First-principles data

| Crystal | Symmetry | System | Functional | Remark | Formation energy per atom [eV per atom] | experiment |
|---|---|---|---|---|---|---|
| Ge₂LuO₇Y | C2 | - | MACE-MPA-0 (machine-learned potential) | - | -2.8 | - |
| PbLaAlS4 | P21/m | - | vdW-DF-C09 | doubtful: it includes the strain energy of another functional's geometry | -1.5 | - |
| MgCdZn4Te6 | P3m1 | - | PBEsol | - | -0.4 | - |
| O₃RuYb | Pnma | - | SevenNet-0 (machine-learned potential) | - | -2.0 | - |
| Ag₃H₇Hf | Fmm2 | - | PBEsol | - | 0.0 | - |
| NiSr₃ | P6₃22 | - | PBEsol | - | 0.0 | - |
| BaGd2Se3 | C2/m | - | r2SCAN | - | -2.1 | - |
| Al₅Co₂Hf | I4/mmm | - | N12 | - | -0.5 | - |
| Ni₅Zn | P6̄2m | - | PBEsol | - | -0.1 | - |
| Rh₂ScTe₂Y | P4̄m2 | - | MS2 | - | -1.1 | - |
| Al₂CoSn | Cmcm | - | r²SCAN+rVV10 | - | -0.1 | - |
| KMg3CdP3 | Pmm2 | - | PBEsol | - | -0.5 | - |
| Al₅GePt₄ | Cmmm | - | r2SCAN | - | -0.7 | - |
| Ag₂CuO₄Si | I4̄ | - | AM05 | - | -1.1 | - |
| CdMg₃P₃Rb | Pmm2 | - | PET-OMat-S (machine-learned potential) | - | -0.5 | - |
| Al₂In₄N₅P | P3m1 | - | MACE-MPA-0 (machine-learned potential) | doubtful: it includes the strain energy of another functional's geometry | -0.3 | - |
| PdTa | R3̄m | - | PBEsol | - | -0.1 | - |
| Pt₂Se₇TeV₂ | P3m1 | in the ferromagnetic phase | vdW-DF2 | doubtful: it includes the strain energy of another functional's geometry | -0.3 | - |
| beta-RuTa | - | - | r2SCAN | - | -0.3 | - |
| Hg2ZnSTe2 | I-4m2 | - | vdW-DF2 | - | -0.3 | - |
| Cd₃Hg₂S₃Te₂ | R3m | - | PET-OMAD-S (machine-learned potential) | - | -0.4 | - |
| cubic Al₃Pu | - | - | r²SCAN-L | not the ground state; doubtful | -0.4 | Al3Pu (9-layer polytype, R-3m): formation enthalpy -180.7 kJ/mol (solution calorimetry) |
| TaRh | Pmma | - | optB88-vdW | doubtful: it includes the strain energy of another functional's geometry | -0.5 | - |
| CuInNi₂ | I4̄m2 | - | r²SCAN+rVV10 | doubtful: it includes the strain energy of another functional's geometry | 0.0 | - |